Calculated properties

DFT (PBEsol) run on beta-tin nitride(0001), 8.6 Å thin film finished: E_vac − E_VBM = 5.79 eV; vs measured: Sn3N4 (Fd-3m): ionisation energy = 5.9 eV (film)